Computed values

Sc5AlN6 (space group P31m), with the lattice vectors of In5AlN6; GGA-PBEsol; effective mass of electrons 1.59 m₀
In2Mn2N3Cl3 (space group P-6m2), with the lattice vectors of Y2Mn2N3Cl3; DFT-LDA; magnetic moment per atom 0.7 Bohr magnetons per atom
ordered AlP0.5As0.5 (space group R3m), ε_[0001] = -3%, uniaxial; GGA-PBE; total energy per atom referenced to zero strain 8.490 meV atom⁻¹; uniaxial tensile stress (negative in compression) -4.045 GPa
SnGeHf2O8 (space group Cmm2); optB88-vdW; calculated smallest direct gap 2.237 eV
CoAuSn8 (space group C222); GGA-PBEsol; a-axis length 6.406 Å; lattice constant b 11.31 Å; unit-cell parameter c 6.388 Å; mass density 8.649 g/cm^3; mean nearest-neighbour distance 2.685 Å
Pd3TeSe5 (space group P3m1); r²SCAN+rVV10; average volume per atom 21 Å³ per atom
SnSi7C8 (space group Pm); PET-MAD-S 1.6 (machine-learned potential) (remark: without LO-TO splitting); highest optical phonon frequency at Γ 923 cm-1
Au3Pd4Sn2 (space group P-3m1); PET-OMat-S (machine-learned potential); lowest Γ-point phonon frequency excluding acoustic modes (imaginary reported as negative) 41.22 cm-1
PbSrTi2O6 (space group P4mm), with the lattice vectors of BaSrTi2O6; WC; directionally averaged hole effective mass (harmonic mean) 1.508 m₀
Al2Cu (space group P4/mmm); GGA-PBEsol; elastic stiffness c33 159.9 GPa; elastic stiffness c44 55.11 GPa
Sr2OF2 (space group Cmmm); SevenNet-0+D3(BJ) (machine-learned potential); average volume per atom 17 Å³ per atom
chalcopyrite AgInSe2 (space group I-42d), (001) plane strained biaxially by +2%; PET-OMat-S (machine-learned potential) (remark: without LO-TO splitting); highest optical phonon frequency at Γ 191 cm-1; vs measured: unstrained AgInSe2 (I-42d): highest zone-centre phonon = 219 cm⁻¹ (single crystal, polarised far-infrared reflectivity at room temperature)
ordered W0.5Mo0.5S2 (space group P-6m2), sheared by +3.6% between the [1-100] and [0001] axes; GW (G₀W₀@PBE); calculated band gap 1.2 eV; vs measured: unstrained W0.5Mo0.5S2 (alloy, P63/mmc): band gap = 1.4 eV (photoluminescence at ambient conditions)
2H-LiNbS2, pressure: 8 GPa; GGA-PBEsol; average volume per atom 14 Å³ per atom; vs measured: LiNbS2 (P63/mmc) at ambient pressure: volume = 15.49 Å³/atom (diffraction)
2H-CuGaO2; HSE06 hybrid DFT; calculated band gap 2.5 eV; vs measured: CuGaO2 (phase not stated): optical gap = 3.6 eV (direct absorption edge, at F and L points)
NiAs-type CrTe, sheared by +1.8% between the [1-100] and [0001] axes; LDA (VWN); DOS within ~0.2 eV of E_F 0.669 states/eV per atom; spin polarization around the Fermi energy 37.47 %; largest on-site spin moment 3.492 μB; vs measured: unstrained CrTe (NiAs type, P63/mmc): ordered moment = 2.45 μB (for Cr)
Sc2In2AlN5 (space group C2/m), ε_[010] = +0.75%, uniaxial; GGA-PBEsol; calculated smallest direct gap 1.573 eV
MgGeO2 (space group P4mm); rev-vdW-DF2; effective mass of electrons 0.72 m₀
Cd5Hg3Te8 (space group Pm), -3% biaxial strain in the (010) plane; DFT-LDA; average volume per atom 32 Å³ per atom
ordered In0.2Ga0.8Sb (space group R3m), ε_[0001] = -0.5%, uniaxial; GGA-PBEsol; a-axis length 4.388 Å; unit-cell parameter c 53.40 Å; mass density 5.608 g/cm^3; mean nearest-neighbour distance 2.655 Å; smallest first-neighbour distance of gallium 2.635 Å; maximum distance from Ga to its first-shell neighbors 2.669 Å
Au4In7Sb (space group Amm2), pressure: 4 GPa; PET-OMAD-S (machine-learned potential); average volume per atom 22 Å³ per atom
SrTiO2 (space group R3m); r2SCAN meta-GGA; average volume per atom 16 Å³ per atom
Ba5V4O15 (space group P-3m1); r2SCAN meta-GGA; largest on-site spin moment 0.000 μB
Ge9SnSi2 (space group Cm); HSE06 hybrid DFT; calculated band gap 0.4 eV
CdZnMo2O8 (space group P2), (100) plane strained biaxially by +1.6%; GLLB-SC; calculated band gap 3.9 eV
Bi2InGaO6 (space group P-6m2), with the lattice vectors of Y2InGaO6; HSE06@PBE; calculated smallest direct gap 3.249 eV
KLiH2S2 (space group P-4m2); GGA-PBEsol; average volume per atom 19 Å³ per atom
Mg2SnGeO6 (space group R3); HSE06 hybrid DFT; calculated smallest direct gap 4.808 eV
Li6MgCl8 (space group Fm-3m); SevenNet-0 (machine-learned potential); average volume per atom 18 Å³ per atom
ordered Sn0.5Ge0.5O2 (space group Pmn21), ε_[100] = +0.5%, uniaxial; MACE-MPA-0+D3(BJ) (machine-learned potential); total energy per atom referenced to zero strain 0.226 meV atom⁻¹; uniaxial tensile stress (negative in compression) 1.374 GPa
Fe6CoPt (space group P4/mmm), (100) plane strained biaxially by -0.8%; PW91; calculated band gap 0.0 eV
ordered PtGe0.5Si0.5 (space group Pmm2); PET-OMat-S (machine-learned potential); enthalpy of formation -0.4 eV per atom